Calculated properties

* orthorhombic Mn₂GaAl (Pmmm), ferromagnetic (001) planes stacked antiferromagnetically: DFT (r2SCAN) DOS within ~0.4 eV of EF 0.661 states/eV per atom, highest spin moment of any atom 3.108 μB
* rhombohedral ScAlO₃ (R32): DFT (LDA) bulk modulus B0 226 GPa; vs measured: ScAlO3 (orthorhombic perovskite, Pnma): bulk modulus = 218 GPa (298 K)
* L10 PtZn: DFT (PBE) average volume per atom 14.6 Å3/atom; vs measured: volume = 14.40 Å³/atom (diffraction)
* MgZnO2 (P-4m2), +5.4% shear strain between [110] and [001]: PET-OMat-S (machine-learned potential) minimum optical phonon frequency ω_min at the Γ point (imaginary modes negative) 109.5 1/cm
* Mn3Co3Al2N2 (Pmmm): MACE-MPA-0 (machine-learned potential) (remark: without LO-TO splitting) ω_max(Γ) 576 1/cm
* rhombohedral Pb₂SeTe (R3̄m), (0001) biaxial strain, ε = +2%: DFT (PBEsol) lattice strain Δd/d0 of the (0001) planes -2.227 %
* orthorhombic Zr₃Ta₃In₄ (Amm2): PET-OMat-S (machine-learned potential) (remark: without LO-TO splitting) ω_max(Γ) 237 1/cm
* monoclinic SiGe₅N₈ (Pm), (001) biaxial strain, ε = -0.75%: DFT (PBEsol) calculated energy gap 2.57 eV
* CdFeTa2O7 (Ima2): DFT (r2SCAN) highest spin moment of any atom 3.650 μB
* hexagonal GaBi (P6₃/mmc): MACE-MPA-0 (machine-learned potential) (remark: doubtful: it relaxed to a cell whose proportions differ from the given one's by over 8%) bulk modulus B0 44 GPa
* orthorhombic Al₂B₄N₃As₃ (Amm2): DFT (LDA) (remark: doubtful: the gap is so narrow that the bands may be inverted) directionally averaged hole effective mass (harmonic mean) 0.488 mₑ
* BaTiO2S (P4/mmm), at 7.5 GPa: DFT (PBEsol) volumetric strain -5.280 %
* trigonal LiGaO₂ (P3m1): DFT (PBE) average volume per atom 11.2 Å3/atom; vs measured: LiGaO2 (Pna21): volume = 10.75 Å³/atom (diffraction)
* Ga2TeS (R-3m), -1% biaxial strain in the (10-10) plane: DFT (r2SCAN) lattice strain Δd/d0 of the (101̄0) planes 2.653 %
* InB2N3, sheet, +0.75% uniaxial strain in its plane, at right angles to a shortest lattice vector: DFT (PBE) IP 5.21 eV
* Mo2Co2Ni (I4/mmm), +1.5% biaxial strain in the (110) plane: DFT (PBEsol) unit cell dimension a 2.591 Å, unit-cell edge length c 18.52 Å, theoretical density 9.850 g/cm^3, ⟨dNN⟩ 2.486 Å, minimum first-shell coordination distance d_min of Mo 2.577 Å, longest Mo bond length in the first coordination shell 2.626 Å
* TiAs (Fm-3m): DFT (r2SCAN) bulk modulus B0 126 GPa
* trigonal CoPt₃Ni₂Si₃ (P3m1): MACE-MPA-0 (machine-learned potential) formation energy from the elements -0.38 eV/atom
* monoclinic InGaP₂ (Cm), under uniaxial strain of +1.5% in the [100] direction: r2SCAN+D4 me* 0.10 mₑ; vs measured: InGaP2 (alloy, F-43m): electron mass = 0.092 m_e (film, optically detected cyclotron resonance)
* ZnSnN2 (R3m): DFT (PBE) average volume per atom 14.1 Å3/atom
* HfZrTi2S8 (Pm): MACE-MPA-0+D3(BJ) (machine-learned potential) minimum optical phonon frequency ω_min at the Γ point (imaginary modes negative) 76.15 1/cm
* orthorhombic In₂GaAl₄P₇ (Imm2), (001) biaxial strain, ε = -1%: DFT (PBE) unit cell dimension a 3.937 Å, cell parameter along the b axis 27.58 Å, unit-cell edge length c 5.690 Å, theoretical density 3.355 g/cm^3, ⟨dNN⟩ 2.399 Å, minimum first-shell coordination distance d_min of In 2.529 Å
* hexagonal TaVN₂ (P6̄m2), pressure: 3 GPa: DFT (r2SCAN) average volume per atom 9.7 Å3/atom
* tetragonal Sr₂ZrHfO₆ (P4/mmm), fixed Sr₂ZrTiO₆ cell: DFT (PBE) (remark: doubtful) directionally averaged hole effective mass (harmonic mean) 1.239 mₑ
* monoclinic GeSiN₂O (Cm), under uniaxial strain of +1.5% in the [010] direction: DFT (PBE) longest Si bond length in the first coordination shell 1.755 Å, avg. transverse strain εT -0.351 %
* trigonal W₃TiS₃Se₅ (P3m1): PBE+D3(BJ) theoretical density 7.886 g/cm^3, ⟨dNN⟩ 2.473 Å, unit cell dimension a 3.265 Å, unit-cell edge length c 24.86 Å, average distance from the Ti site to its 6 nearest neighbors 2.466 Å
* monoclinic HfGeSi₂O₈ (C2): SevenNet-l3i5+D3(BJ) (machine-learned potential) (remark: without LO-TO splitting) ω_max(Γ) 1048 1/cm
* monoclinic Lu₂Pb₂O₇ (C2/m): DFT (PBEsol) calculated energy gap 1.06 eV
* trigonal NiCu₇In₄ (P3̄m1): DFT (r2SCAN) unit cell dimension a 4.315 Å, unit-cell edge length c 10.85 Å, theoretical density 9.136 g/cm^3, ⟨dNN⟩ 2.627 Å
* rhombohedral Ti₂Ru₄PtAl₃ (R3m): DFT (PBE) average volume per atom 14.1 Å3/atom
* Janus SnSSe (P3m1), -0.8% biaxial strain in the (0001) plane: PBE+D3(BJ) unit cell dimension a 3.724 Å, unit-cell edge length c 5.955 Å, theoretical density 5.335 g/cm^3, ⟨dNN⟩ 2.635 Å, minimum first-shell coordination distance d_min of Se 2.692 Å, longest Se bond length in the first coordination shell 2.692 Å
* multilayer Ti₃C₂ MXene: DFT (PBEsol) (remark: doubtful: it includes the strain energy of another functional's geometry) formation energy from the elements -0.76 eV/atom